{"formula": "ScHfCoZn", "sg": "P4mm, #99", "case": "zirconium replacing hafnium (Zr_Hf), with 25% zirconium", "xc": "PBEsol+SOC", "N(E) within ~0.4 eV of EF [states/eV per atom]": 0.782, "largest orbital moment magnitude on any atom [Bohr magnetons]": 0.022}
{"formula": "VFe2PdPt5", "sg": "Fmm2, #42", "xc": "MACE-MPA-0 (machine-learned potential)", "Voigt–Reuss–Hill shear modulus [GPa]": 88.86, "modulus of elasticity (Hill average) [GPa]": 235.3, "largest normal-mode wavenumber at the simulation cell's Brillouin-zone center [1/cm]": 258.9, "enthalpy of mixing ΔH_mix from the Fmmm end members VFe2Pd6 and VFe2Pt6 [meV atom⁻¹]": -3.951, "Poisson's ratio (Voigt–Reuss–Hill average)": 0.324, "polycrystalline longitudinal sound velocity [km s⁻¹]": 4.649}
{"formula": "Rh2BiPS2", "sg": "P21, #4", "xc": "WC", "electron effective mass m* [mₑ]": 0.46}
{"formula": "Ni3C", "sg": "P6322, #182", "case": "copper replacing nickel (Cu_Ni), 1-in-18 replacement", "xc": "DFT-PBEsol", "substitution energy [eV]": 0.54}
{"formula": "CuZn3Ga", "sg": "Cmcm, #63", "case": "(010) surface, 17.2 Å thick layer", "xc": "optPBE-vdW", "N(E) within ~0.2 eV of EF [states/eV per atom]": 0.288}
{"formula": "Sr3CaSc2Ag8Ge6", "sg": "Fmm2, #42", "xc": "DFT-HSE06", "N(E) within ~0.4 eV of EF [states/eV per atom]": 0.361}
{"formula": "K2NaRhH6", "sg": "P-3m1, #164", "case": "neutral hydrogen vacancy (V_H), 30-atom cell, chemical potentials of the pure elements", "xc": "LAK", "remark": "doubtful: it includes the strain energy of another functional's geometry", "energy of formation [eV]": 1.18}
{"formula": "CoPdO3", "sg": "R-3, #148", "case": "neutral oxygen vacancy (V_O), 40-atom cell, chemical potentials of the pure elements", "xc": "DFT-HSE06", "remark": "doubtful: it includes the strain energy of another functional's geometry", "energy of formation [eV]": -0.04}
{"formula": "SnZrS3", "sg": "Pnma, #62", "xc": "DFT-HSE06", "computed VBM–CBM gap [eV]": 1.68, "expt.": "band gap 1.21 eV (powder, optical measurement)"}
{"formula": "Hf2IrSi2", "case": "(100) film, about 8 Å thick (on the ordered crystal's own axes), with Co for the outermost Ir", "xc": "DFT-HSE06", "remark": "doubtful", "work function [eV]": 4.14}
{"formula": "Li4OBr2", "sg": "I4/mmm, #139", "case": "(100) surface, 7.8 Å thick layer", "xc": "DFT-PBEsol", "surface energy per unit area [J/m^2]": 0.38}
{"formula": "IrCo2Al3", "sg": "P4/mmm", "case": "neutral Ir-on-Al antisite (next to 6 Al and 8 Co), 24-atom cell", "xc": "DFT-PBEsol", "N(E) within ~0.4 eV of EF [states/eV per atom]": 0.531, "spin polarization near EF [%]": 1.69, "total spin magnetic moment of the cell [Bohr magnetons]": 3.965, "maximum local spin moment [Bohr magnetons]": 0.522}